Simulation summary

Q: What does vdW-DF3-opt2 give for CrB-type yttrium monosilicide?
A: The lattice constant a is 4.256 Å, the lattice constant b is 10.503 Å and the lattice constant c is 3.823 Å.
When it is measured, a = 4.251, b = 10.526, c = 3.826 Å (on the paper's own axes).

Q: What does r2SCAN+D4 give for C15 GdFe2 (Fd-3m)?
A: The spin moment of Gd is 7.61 μB and the spin moment of Fe is 2.63 μB.